compound & symmetry & system & method & remark & result & expt. \\
\hline
TiSiC$_{2}$ & #156 & - & GGA-PBE & - & unit-cell edge length a 3.197 Å; lattice parameter c 21.38 Å; calculated density 3.509 g cm⁻³; avg. NN distance r$_{NN}$ 1.942 Å; shortest center-to-vertex distance in the Si coordination polyhedron 1.895 Å; longest center-to-vertex distance in the Si coordination polyhedron 1.943 Å & - \\
molybdenite (MoS$_{2}$) & #194 & at 1 GPa & LDA & - & elastic modulus C$_{33}$ 89.71 GPa; elastic modulus C$_{44}$ 26.97 GPa & MoS2 (2H, P63/mmc) at ambient pressure: C33 52 GPa (picosecond interferometry); MoS2 (P63/mmc) at ambient pressure: C44 18.6 GPa \\
TiMoNb$_{3}$Ru$_{5}$ & #6 & under uniaxial strain of +3% in the [100] direction & PW91 & - & average DOS within approximately ±0.2 eV of the Fermi level 0.738 states/eV per atom & - \\
ordered Mg$_{0.25}$Cd$_{0.5}$Zn$_{0.25}$Te & #8 & (001) in-plane biaxial strain of -1% & PBEsol+D3(BJ) & - & calculated E$_{g}$ 0.9 eV & - \\
TiWAl$_{2}$Ru$_{2}$ & #44 & - & RPBE & - & calculated E$_{g}$ 0.0 eV & - \\
Sn$_{3}$Ge$_{4}$Se$_{7}$ & #12 & - & PET-OMat-S (machine-learned potential) & - & cell volume per atom 25 A^3/atom & - \\
ScInGaN$_{3}$ & #156 & - & GGA-PBEsol & - & softest optical mode frequency at q = 0 (negative if unstable) 110.2 cm-1; direction-averaged optical dielectric constant 9.458; polarization-averaged long-wavelength refractive index 3.075 & - \\
Ga$_{2}$AsCl & #31 & (001) in-plane biaxial strain of -1% & PET-MAD-S 1.6 (machine-learned potential) & - & cell volume per atom 26 A^3/atom & - \\
Pb$_{2}$CoV$_{2}$O$_{8}$ & #11 & - & PBE+U & - & net magnetization 0.0 μ_B/atom & - \\
HfGe & Fm-3m & - & r²SCAN & - & E$_{form}$ -0.7 eV atom⁻¹ & - \\
ordered WTiS$_{1.5}$Se$_{2.5}$ & #156 & - & GFN1-xTB (tight binding) & - & average DOS within approximately ±0.4 eV of the Fermi level 0.561 states/eV per atom & - \\
SiO$_{2}$ & #181 & (11$\bar{2}$0) in-plane biaxial strain of -3.6% & GGA-PBEsol & - & effective mass of electrons 0.53 m₀ & SiO2 (amorphous): electron mass 0.5 m_e (film, tunnelling effective mass, thermally grown thin oxide, Fowler-Nordheim tunnelling) \\
Ta2O5 & C2/m & started as C2 & LDA & - & min. NN distance for Ta 1.891 Å & - \\
GeO$_{2}$ & #20 & - & GGA-PBE & - & cell volume per atom 17 A^3/atom & GeO2 (P42/mnm): volume 9.21 Å³/atom (diffraction) \\
GaZnAlO$_{4}$ & #160 & - & GGA-PBEsol & without LO-TO splitting & highest optical phonon frequency at Γ 724 cm-1 & - \\
MgRuSn$_{4}$ & #140 & (001) in-plane biaxial strain of -1.2% & PET-OMat-S (machine-learned potential) & - & strain energy 3.030 meV/atom; mean in-plane stress σ$_{∥}$ (positive = tensile) -1.816 GPa & - \\
NaH & #225 & - & TPSS & - & hole conductivity effective mass (directional harmonic mean) 1.534 m₀ & - \\
ordered Mg$_{0.5}$Zn$_{0.5}$Se & #156 & - & r²SCAN & doubtful: it includes the strain energy of another functional's geometry & E$_{form}$ -1.1 eV atom⁻¹ & - \\
In3AlP4 & R3m & -2% biaxial strain in the (0001) plane & GGA-PBEsol & - & cell volume per atom 23 A^3/atom & - \\
NaLiO8Cl2 & Amm2 & -1.2% biaxial strain in the (100) plane & HSE03 & - & calculated E$_{g}$ 7.1 eV & - \\
ordered In$_{0.5}$Al$_{0.5}$N & #156 & - & PBEsol+D3(BJ) & - & calculated smallest direct gap 0.757 eV & In0.5Al0.5N (alloy, wurtzite, P63mc): optical gap 2.56 eV (film, sputtered on sapphire, degenerate n-type 10^20-10^21 cm-3, Burstein-Moss shifted) \\
LiBiTi$_{2}$O$_{6}$ & #146 & (0001) in-plane biaxial strain of -2% & r²SCAN & doubtful & effective mass of electrons 1.76 m₀ & - \\
VMo2NbO8 & Pmmm & - & LDA & doubtful & average DOS within approximately ±0.4 eV of the Fermi level 0.598 states/eV per atom & - \\
ordered W$_{0.75}$Mo$_{0.25}$S$_{0.25}$Se$_{1.75}$ & #156 & - & rev-vdW-DF2 & - & hole conductivity effective mass (directional harmonic mean) 1.035 m₀ & - \\
CeIr$_{3}$ & #166 & - & SCAN & - & cell volume per atom 17 A^3/atom & volume 17.65 Å³/atom (diffraction) \\
thortveitite-type In$_{2}$Ge$_{2}$O$_{7}$ & #12 & at 7.5 GPa & GGA-PBE & - & unit-cell edge length a 6.681 Å; unit cell dimension b 8.718 Å; lattice parameter c 4.926 Å; calculated density 5.753 g cm⁻³; avg. NN distance r$_{NN}$ 1.817 Å; shortest center-to-vertex distance in the In coordination polyhedron 2.113 Å & In2Ge2O7 (C2/m): a = 6.647, b = 8.773, c = 4.918 Å (300 K, X-ray diffraction, on the paper's own axes) \\
KSbO$_{2}$S & #99 & - & PET-OMat-S (machine-learned potential) & - & K$_{0}$ 55 GPa & - \\
Pt$_{6}$CoNiSi$_{8}$ & #8 & - & LDA & - & calculated E$_{g}$ 0.0 eV & - \\
ZrTaC & #160 & - & RPBE & - & cell volume per atom 16 A^3/atom & - \\
ordered In$_{0.5}$Al$_{0.5}$P & #115 & under uniaxial strain of +1% in the [110] direction & PET-OMAD-S+D3(BJ) (machine-learned potential) & - & cell volume per atom 22 A^3/atom & - \\
ordered Cd$_{0.5}$Hg$_{0.5}$Te & #156 & (0001)-plane biaxial strain: +2%, cell clamped out of plane & LDA & - & softest optical mode frequency at q = 0 (negative if unstable) 24.88 cm-1 & - \\
Mg$_{2}$TiSiO$_{6}$ & #146 & - & MACE-MPA-0 (machine-learned potential) & - & softest optical mode frequency at q = 0 (negative if unstable) 218.1 cm-1 & - \\